With GGA-PBE, we obtain for vanadium substituting for Si (site 1 of 2) in alpha-Si₃N₄ (1/12 substitution) a lattice constant a of 7.859 Å, a lattice constant c of 5.703 Å, a mean distance from the doped site to its 4 nearest neighbours of 1.873 Å and a change in volume per atom of 1.852 %.
Calculations on MgCdZnO₃ [Cm, monoclinic] with r²SCAN yield a lattice constant a of 14.39 Å, a lattice constant b of 3.330 Å, a lattice constant c of 6.786 Å, a density of 5.251 g/cm³, a mean distance to the nearest neighbour of 2.005 Å and a β of the conventional cell of 103.4 °.
With r²SCAN, we obtain for Se substituting for Sb (SeSb) in LiSrSb [Pnma, orthorhombic] (1/8 substitution) a lattice constant a of 8.003 Å, a lattice constant b of 4.803 Å, a lattice constant c of 8.467 Å, a mean distance from the doped site to its 10 nearest neighbours of 3.284 Å and a change in volume per atom of -1.771 %.
Calculations on Si substituting for B (SiB) (4-fold site) in B₃PN₂ [Cmc2₁, orthorhombic] (doped with 5.56% silicon) with r²SCAN yield a lattice constant a of 8.627 Å, a lattice constant b of 4.791 Å, a lattice constant c of 4.587 Å, a mean distance from the doped site to its 2 nearest neighbours of 1.813 Å and a change in volume per atom of 2.663 %.
Calculations on Al₂Ru [Fm3̄m, cubic] with DFT-LDA yield a lattice constant a of 5.768 Å, a density of 5.365 g/cm³, a mean distance to the nearest neighbour of 2.498 Å and a shortest distance between two atoms of 2.498 Å. As measured, Al2Ru (Fddd) has a density of 6.206 g/cm³ (X-ray).
With r²SCAN, we obtain for δ-AuSn [P6₃/mmc, hexagonal] a lattice constant a of 4.360 Å and a lattice constant c of 5.598 Å. In experiments on AuSn (P63/mmc), a = 4.323, c = 5.517 Å (δ).
With r²SCAN, we obtain for Si substituting for Al (SiAl) (site 4 of 6) in GaAl₆N₇ [R3m, rhombohedral] (doped with 4.17% silicon) a lattice constant a of 3.099 Å, a lattice constant c of 53.10 Å, a mean distance from the doped site to its 4 nearest neighbours of 1.793 Å and a change in volume per atom of -0.409 %.
Calculations on Al substituting for Si (AlSi) (next to 2 Ni and 4 Pt) in Pt₃NiSi₄ [Pm, monoclinic] (1/16 substitution) with GGA-PBEsol yield a lattice constant a of 5.443 Å, a lattice constant b of 3.541 Å, a lattice constant c of 5.884 Å, a mean distance from the doped site to its 6 nearest neighbours of 2.517 Å and a change in volume per atom of 0.252 %.
With GGA-PBEsol, we obtain for P substituting for As (PAs) (next to 2 Al and 2 Ga) in GaAl₂As₃ [Imm2, orthorhombic] (1/15 substitution) a lattice constant a of 4.002 Å, a lattice constant b of 12.01 Å, a lattice constant c of 5.659 Å, a mean distance from the doped site to its 4 nearest neighbours of 2.384 Å and a change in volume per atom of -0.801 %.
Calculations on α-HGaO2 [Pnma] with GGA-PBEsol yield a lattice constant a of 9.790 Å, a lattice constant b of 2.971 Å, a lattice constant c of 4.469 Å, a density of 5.250 g/cm³, a mean distance to the nearest neighbour of 1.384 Å and a shortest distance between two atoms of 1.033 Å. Experimentally, HGaO2 (Pnma) has a = 9.779, b = 2.966, c = 4.516 Å (diffraction, on the paper's own axes) and a density of 5.23 g/cm³ (orthorhombic, 298 K).
With GGA-PBEsol, we obtain for stannite Cu₂HgGeS₄ [I4̄2m, tetragonal] (with +1.5% equibiaxial strain applied parallel to (001)) a lattice constant a of 5.539 Å and a lattice constant c of 10.24 Å. Measurements on unstrained Cu2HgGeS4 (I-42m) find a = 5.48, c = 10.532 Å (powder X-ray diffraction).
Calculations on Y₂TaNbO₇N [P1, triclinic] (long dopant–dopant distance) with GGA-PBEsol yield a lattice constant a of 6.632 Å, a lattice constant b of 6.745 Å, a lattice constant c of 7.012 Å and a shortest distance between the two N atoms of 3.871 Å.
With GGA-PBE, we obtain for NiCuZn₂ [P4/mmm, tetragonal] a lattice constant a of 2.708 Å, a lattice constant c of 6.826 Å, a density of 8.390 g/cm³, a mean distance to the nearest neighbour of 2.544 Å and a shortest distance between two atoms of 2.522 Å.
With PBE+D3(BJ), we obtain for Cl substituting for S (ClS) in ordered Bi₂Se₀.₅S₀.₅ [P3̄m1, trigonal] (1/6 substitution) a lattice constant a of 4.166 Å, a lattice constant c of 23.73 Å, a mean distance from the doped site to its 3 nearest neighbours of 3.006 Å and a change in volume per atom of 1.764 %.
Calculations on KNbS3 [R3m] with GGA-PBE yield a lattice constant a of 6.933 Å, a lattice constant c of 8.727 Å, a density of 3.129 g/cm³, a mean distance to the nearest neighbour of 2.513 Å and a mean distance from K to its 12 nearest neighbours of 3.499 Å.
With GGA-PBE, we obtain for Zn substituting for Ni in NiSi [Pmmn] (under +0.75% of biaxial strain in the (001) plane, 25% Zn) a lattice constant a of 3.055 Å, a lattice constant b of 3.296 Å, a lattice constant c of 4.835 Å, a mean distance from the doped site to its 10 nearest neighbours of 2.556 Å and a change in volume per atom of 2.880 %.